First-principles data

GW (G0W0 from PBE) gives Ga3P2As in Imm2 (+2.4% uniaxial strain along [001]) a computed minimum vertical band gap of 1.728 eV.
LDA predicts that ZrNiSi₂ in Pmn2₁, orthorhombic (uniaxially strained by -1.5% along [001]) has a density of electronic states g(E) within roughly 0.2 eV on either side of the Fermi level of 0.282 states/eV per atom.
LDA gives D019 YAl₃ ((0001) in-plane biaxial strain of -1.2%) (remark: without LO-TO splitting) a highest optical phonon frequency at Γ of 334 cm-1.
LDA predicts that MgGe₂SnS₅ in P3m1, trigonal has a formation energy from the elements of -0.59 eV/atom.
GGA-PBEsol gives Ge3N4 in I-43d (remark: doubtful) a hole effective mass (harmonic mean over directions) of 1.503 m0.
PBE+U gives Cu₂PtV₂O₇ in Imma, orthorhombic a net spin moment of 0.00 μB per atom.
In the lab, unstrained In (I4/mmm) shows a volume of 25.49 Å³/atom (diffraction). GGA-PBEsol gives bcc In (uniaxially strained by +2% along [111]) an atomic volume of 26.1 A^3/atom.
GW (G0W0 from PBEsol) gives BaMg₂P₂ in P3̄m1, trigonal ((0001) in-plane biaxial strain of +2.25%) a computed bandgap energy of 1.80 eV.